When Mg3O8V2 (Cmce) is measured, a = 6.065, b = 11.442, c = 8.316 Å (orthorhombic, powder XRD, on the paper's own axes). Mg₃O₈V₂ (space group Cmce) was studied in r²SCAN, where its cell length a equals 6.030 Å, its lattice parameter b equals 11.44 Å and its length of lattice vector c equals 8.289 Å.
NiY₈ (space group P6̄2m) was studied in r²SCAN, where its cell length a equals 9.180 Å and its length of lattice vector c equals 3.681 Å.